Simulation summary

monazite-type calcium selenate by r2SCAN -> lattice thermal conductivity along a at 300 K by the Boltzmann equation in r2SCAN 1.74 W/(m K), lattice thermal conductivity along b at 300 K by the Boltzmann equation in r2SCAN 1.61 W/(m K), lattice thermal conductivity along c at 300 K by the Boltzmann equation in r2SCAN 1.67 W/(m K), free path beyond which half of the heat is carried at 300 K by the Boltzmann equation in r2SCAN 5.5 nm, mean lattice thermal conductivity with one isotope of each element at 300 K by the Boltzmann equation in r2SCAN 1.65 W/(m K), share of the heat-carrying phonons' scattering that is by four-phonon collisions at 300 K by the Boltzmann equation in r2SCAN 14.8 %
Cu2BeGeTe4 (space group I-4) by r2SCAN+rVV10 -> lattice thermal conductivity along a at 300 K by the Boltzmann equation in r2SCAN 12.97 W/(m K), lattice thermal conductivity along b at 300 K by the Boltzmann equation in r2SCAN 12.97 W/(m K), lattice thermal conductivity along c at 300 K by the Boltzmann equation in r2SCAN 12.02 W/(m K), free path beyond which half of the heat is carried at 300 K by the Boltzmann equation in r2SCAN 177.9 nm, mean lattice thermal conductivity with one isotope of each element at 300 K by the Boltzmann equation in r2SCAN 13.05 W/(m K), share of the heat-carrying phonons' scattering that is by four-phonon collisions at 300 K by the Boltzmann equation in r2SCAN 13.0 %
MgO (space group Fm-3m) by r2SCAN -> lattice thermal conductivity along a at 300 K by the Boltzmann equation in r2SCAN 58.11 W/(m K), lattice thermal conductivity along b at 300 K by the Boltzmann equation in r2SCAN 58.11 W/(m K), lattice thermal conductivity along c at 300 K by the Boltzmann equation in r2SCAN 58.11 W/(m K), free path beyond which half of the heat is carried at 300 K by the Boltzmann equation in r2SCAN 42.9 nm, mean lattice thermal conductivity with one isotope of each element at 300 K by the Boltzmann equation in r2SCAN 66.25 W/(m K), share of the heat-carrying phonons' scattering that is by four-phonon collisions at 300 K by the Boltzmann equation in r2SCAN 10.4 % [expt.: thermal conductivity 42 W/(m K) (298 K), thermal conductivity 37.7 W/(m K) (cubic, 311 K)]
LiMn3Br8 (space group R-3m) by r2SCAN+rVV10 (remark: without scattering by electrons or spins; metallic, and in good metals electrons carry most of the heat; the lattice part leaves out scattering by electrons, so may be too high) -> lattice thermal conductivity along a at 300 K by the Boltzmann equation in r2SCAN 1.61 W/(m K), lattice thermal conductivity along b at 300 K by the Boltzmann equation in r2SCAN 1.61 W/(m K), lattice thermal conductivity along c at 300 K by the Boltzmann equation in r2SCAN 0.48 W/(m K), mean lattice thermal conductivity with one isotope of each element at 300 K by the Boltzmann equation in r2SCAN 1.24 W/(m K), lattice thermal conductivity in its best direction at 300 K by the Boltzmann equation in r2SCAN 1.61 W/(m K)
SrTi2Nb2O6 (space group P4/mmm) by r2SCAN (remark: without scattering by electrons; metallic, and in good metals electrons carry most of the heat; the lattice part leaves out scattering by electrons, so may be too high) -> lattice thermal conductivity along a at 300 K by the Boltzmann equation in r2SCAN 6.30 W/(m K), lattice thermal conductivity along b at 300 K by the Boltzmann equation in r2SCAN 6.30 W/(m K), lattice thermal conductivity along c at 300 K by the Boltzmann equation in r2SCAN 3.43 W/(m K), mean lattice thermal conductivity with one isotope of each element at 300 K by the Boltzmann equation in r2SCAN 5.40 W/(m K), lattice thermal conductivity in its best direction at 300 K by the Boltzmann equation in r2SCAN 6.30 W/(m K)
strontium lutetium oxide (space group Cmcm) by r2SCAN -> lattice thermal conductivity along a at 300 K by the Boltzmann equation in r2SCAN 12.49 W/(m K), lattice thermal conductivity along b at 300 K by the Boltzmann equation in r2SCAN 7.97 W/(m K), lattice thermal conductivity along c at 300 K by the Boltzmann equation in r2SCAN 6.31 W/(m K), free path beyond which half of the heat is carried at 300 K by the Boltzmann equation in r2SCAN 28.0 nm, mean lattice thermal conductivity with one isotope of each element at 300 K by the Boltzmann equation in r2SCAN 8.94 W/(m K), share of the heat-carrying phonons' scattering that is by four-phonon collisions at 300 K by the Boltzmann equation in r2SCAN 7.4 %
scheelite-type calcium molybdenum oxide (space group I4_1/a) by r2SCAN -> lattice thermal conductivity along a at 300 K by the Boltzmann equation in r2SCAN 3.60 W/(m K), lattice thermal conductivity along b at 300 K by the Boltzmann equation in r2SCAN 3.60 W/(m K), lattice thermal conductivity along c at 300 K by the Boltzmann equation in r2SCAN 3.31 W/(m K), free path beyond which half of the heat is carried at 300 K by the Boltzmann equation in r2SCAN 12.6 nm, mean lattice thermal conductivity with one isotope of each element at 300 K by the Boltzmann equation in r2SCAN 3.54 W/(m K), share of the heat-carrying phonons' scattering that is by four-phonon collisions at 300 K by the Boltzmann equation in r2SCAN 5.7 % [expt.: thermal conductivity 3.95 W/(m K) (in the basal plane, 295 K, quoted from Flournoy and Brixner 1965), thermal conductivity 3.8 W/(m K) (tetragonal, along c, 300 K)]
La2Si3O9 (space group P6_3/m) by r2SCAN -> lattice thermal conductivity along a at 300 K by the Boltzmann equation in r2SCAN 3.12 W/(m K), lattice thermal conductivity along b at 300 K by the Boltzmann equation in r2SCAN 3.12 W/(m K), lattice thermal conductivity along c at 300 K by the Boltzmann equation in r2SCAN 2.80 W/(m K), free path beyond which half of the heat is carried at 300 K by the Boltzmann equation in r2SCAN 14.3 nm, mean lattice thermal conductivity with one isotope of each element at 300 K by the Boltzmann equation in r2SCAN 3.03 W/(m K), share of the heat-carrying phonons' scattering that is by four-phonon collisions at 300 K by the Boltzmann equation in r2SCAN 14.9 %
HgZn2Te3 (space group Cc) by r2SCAN -> lattice thermal conductivity along a at 300 K by the Boltzmann equation in r2SCAN 1.90 W/(m K), lattice thermal conductivity along b at 300 K by the Boltzmann equation in r2SCAN 1.46 W/(m K), lattice thermal conductivity along c at 300 K by the Boltzmann equation in r2SCAN 1.84 W/(m K), free path beyond which half of the heat is carried at 300 K by the Boltzmann equation in r2SCAN 109.9 nm, mean lattice thermal conductivity with one isotope of each element at 300 K by the Boltzmann equation in r2SCAN 1.75 W/(m K), share of the heat-carrying phonons' scattering that is by four-phonon collisions at 300 K by the Boltzmann equation in r2SCAN 21.9 %
olivine-type Mn2SiS4 by r2SCAN (remark: without scattering by spins) -> lattice thermal conductivity along a at 300 K by the Boltzmann equation in r2SCAN 1.69 W/(m K), lattice thermal conductivity along b at 300 K by the Boltzmann equation in r2SCAN 2.42 W/(m K), lattice thermal conductivity along c at 300 K by the Boltzmann equation in r2SCAN 3.35 W/(m K), mean lattice thermal conductivity with one isotope of each element at 300 K by the Boltzmann equation in r2SCAN 2.52 W/(m K), lattice thermal conductivity in its best direction at 300 K by the Boltzmann equation in r2SCAN 3.35 W/(m K)
ordered CdTe0.75S0.25 (space group R3m) by r2SCAN -> lattice thermal conductivity along a at 300 K by the Boltzmann equation in r2SCAN 3.40 W/(m K), lattice thermal conductivity along b at 300 K by the Boltzmann equation in r2SCAN 3.40 W/(m K), lattice thermal conductivity along c at 300 K by the Boltzmann equation in r2SCAN 3.29 W/(m K), free path beyond which half of the heat is carried at 300 K by the Boltzmann equation in r2SCAN 119.1 nm, mean lattice thermal conductivity with one isotope of each element at 300 K by the Boltzmann equation in r2SCAN 3.40 W/(m K), share of the heat-carrying phonons' scattering that is by four-phonon collisions at 300 K by the Boltzmann equation in r2SCAN 28.0 %
CdSiAsP (space group I2_12_12_1) by r2SCAN -> lattice thermal conductivity along a at 300 K by the Boltzmann equation in r2SCAN 9.20 W/(m K), lattice thermal conductivity along b at 300 K by the Boltzmann equation in r2SCAN 8.82 W/(m K), lattice thermal conductivity along c at 300 K by the Boltzmann equation in r2SCAN 8.38 W/(m K), free path beyond which half of the heat is carried at 300 K by the Boltzmann equation in r2SCAN 307.9 nm, mean lattice thermal conductivity with one isotope of each element at 300 K by the Boltzmann equation in r2SCAN 8.94 W/(m K), share of the heat-carrying phonons' scattering that is by four-phonon collisions at 300 K by the Boltzmann equation in r2SCAN 10.9 %